Computed values

## orthorhombic Ag3Sn
r2SCAN results
E_f: 0.02 eV/atom
experiment: formation enthalpy = -16.8 kJ/mol (298 K)

## SrBe2N2 (I4/mcm)
r²SCAN+rVV10 results
E_f: -1.27 eV/atom

## double perovskite NaCa2IO6
r²SCAN+rVV10 results
net magnetic moment μ: 0.00 μ_B/atom

## ZrTaN (P4/nmm)
a Pourbaix diagram (r²SCAN, with tabulated energies of ions and oxides) results
dissolved plus gaseous atom fraction on an O- and H-free basis (pH = 0, E = 0 V): 33 %
PBR based on oxygen-containing solid products (pH 0, 0 V): 1.8
thermodynamic driving force for aqueous decomposition at pH 0 and a potential of 0 V: 2.50 eV/atom